BNH3F3 (Pbca): theory against experiment

Density. In the lab it is 1.86 g/cm³ (298 K), 1.85 g/cm³ and 1.864 g/cm³ (orthorhombic). Calculations give 2.03 g/cm³ with r2SCAN+rVV10.

Volume. Measurements give 9.70 Å³/atom (diffraction), 9.17 Å³/atom (95 K, diffraction) and 9.33 Å³/atom (diffraction). Calculations give 8.65 Å³/atom with r2SCAN+rVV10.

Formation energy. Experiment gives -1353.9 kJ/mol, or -1.754 eV/atom (formation enthalpy, single crystal, 298 K). Calculations give -1.88 eV/atom with r2SCAN+rVV10.